Calculated properties

When MgAuGa (F-43m, no. 216) is calculated with HISS, the volume is 20.0 Å³ per atom. Experiment gives MgAuGa (P-62m) a volume of 17.62 Å³/atom (296 K, diffraction).

We ran PBEsol on Y3Sc2In2N7 (R-3m, no. 166) and found that its elastic Debye temperature is 583.9 K.